First-principles data

revPBE predicts that ordered In0.25Al0.75N (P3m1) has a theoretical smallest direct gap of 1.596 eV.
DFT (LDA) gives ordered Ga0.25Al0.75Sb (P-4m2) (external pressure of 2 GPa) a theoretical smallest direct gap of 0.916 eV.
HSE06@PBE gives BaSrHf2O6 (P4/mmm) (+1.5% biaxial strain in the (001) plane, other dimensions held) a theoretical smallest direct gap of 5.631 eV.
HSE06@PBE gives Ba2ZrSnO6 (P4/mmm) (external pressure of 12 GPa) a theoretical smallest direct gap of 5.820 eV. In the lab, BaZr0.5Sn0.5O3 (alloy, Pm-3m) at ambient pressure shows a band gap of 4.2 eV (UV-vis diffuse reflectance at room temperature).
DFT (PBE) predicts that SrPbZr2O6 (I-42m) (-1.5% (001) biaxial strain) has a theoretical smallest direct gap of 3.490 eV.
DFT (LDA) predicts that PbAl2HfO6 (P4/mmm) has a theoretical smallest direct gap of 2.959 eV.
PBE0@PBE predicts that ordered Cd0.75Zn0.25Te0.5Se0.5 (Cmm2) (+1% biaxial strain in (010), no Poisson relaxation) has a theoretical smallest direct gap of 1.878 eV.
mBJ predicts that MgSnO2 (P4/nmm) (keeping the CdSnO2 lattice) has a theoretical smallest direct gap of 2.303 eV.
DFT (PBE) predicts that CdZn2Te3 (P3m1) (+2% uniaxial deformation along [1-100]) has a theoretical smallest direct gap of 0.648 eV.
DFT (PBEsol) predicts that rock-salt RbBr (Fm-3m) (+1% biaxial strain in the (001) plane) has a theoretical smallest direct gap of 4.170 eV. In experiments on unstrained RbBr (Fm-3m), the optical gap is 6.6 eV (lowest absorption peak).
GW (G₀W₀@PBE) gives CaTiO3 (calcium titanium trioxide) (Pm-3m) (keeping the SrTiO3 lattice) a theoretical smallest direct gap of 3.818 eV. Experimentally, unstrained CaTiO3 (orthorhombic perovskite, Pnma) has a smallest direct gap of 3.5 eV (Gamma-Gamma, approximate).
GW (G₀W₀@PBE) predicts that cubic barium difluoride (Fm-3m) has a theoretical smallest direct gap of 9.551 eV. In the lab, it shows a smallest direct gap of 11.0 eV (fluorite, single crystal, Γ15-Γ1 interband transition, above exciton peak, reflection spectra).
HSEsol predicts that rutile-type zirconium(IV) oxide has a theoretical smallest direct gap of 5.112 eV. Experiment gives ZrO2 (monoclinic, P21/c) a smallest direct gap of 5.3 eV (electron energy loss spectroscopy).
DFT (r2SCAN) gives tetragonal zirconium oxide sulfide (-1.2% (110) biaxial strain) a theoretical smallest direct gap of 1.145 eV.
HSE06@PBE gives GeSi2O6 (C222) (-1.5% uniaxial deformation along [001]) a theoretical smallest direct gap of 6.646 eV.
hybrid DFT (HSE06) gives HfZrTi2O8 (Cmm2) (-1% uniaxial strain along [100]) a theoretical smallest direct gap of 4.033 eV.